First-principles data

Al substituting for Ge in LaCu2Ge2 (space group I4/mmm) (1 in 10) was studied in DFT-PBE, where its a equals 4.250 angstrom, its cell parameter along the c axis equals 10.20 angstrom, its average nearest-neighbor distance at the 5-coordinate dopant site equals 2.476 angstrom and its relative change in mean atomic volume equals 0.367 %.
Zn4S3Se (space group Pmm2) was studied in PET-OMat-S (machine-learned potential), where its volume equals 21.0 Å³ per atom.
A film, in (110) orientation, of MgN2Si (slab thickness of about 10 Å, indexed in the ordered cell, Mg atoms nearest the surface replaced with Ge) was studied in DFT-PBE, where its E_vac − E_VBM equals 5.42 eV.
ordered In0.25Ga0.75Sb0.5As0.5 (space group #38) was studied in DFT-PBE (remark: doubtful), where its isotropic shear modulus μ (Hill approximation) equals 27.22 GPa, its E_Hill equals 68.96 GPa, its Poisson's ratio (Hill) equals 0.267, its Vickers hardness (empirical model) equals 4.110 GPa, its polycrystalline longitudinal sound velocity equals 4.036 km/s and its transverse sound velocity v_t of the polycrystalline aggregate equals 2.276 km/s.
In3Ga2As5 (space group Cm) was studied in DFT-PBE, where its compression modulus equals 52 GPa.
Co (space group Fm-3m) was studied in revTPSS, where its mean density of states in a window of roughly ±0.4 eV centred on E_F equals 1.040 states/eV per atom, its spin polarization P close to the Fermi level equals -72.59 % and its largest on-site spin moment equals 1.717 μB. In experiments on Co (cubic close-packed (fcc), nanocrystalline, Fm-3m), the ordered moment is 1.8 μB (film, 21.6 nm, for Co, 300 K, SQUID magnetometry).
Within DFT-PBE, the (10-10) surface of Na2LiSn (space group P63/mmc) (4.3 Å film) is found to have a work function Φ of 2.77 eV.
Within DFT-PBE, Pb substituting for Nb in CNNbTa (space group #25) (1 out of 8) is found to have a mean density of states in a window of roughly ±0.4 eV centred on E_F of 0.406 states/eV per atom.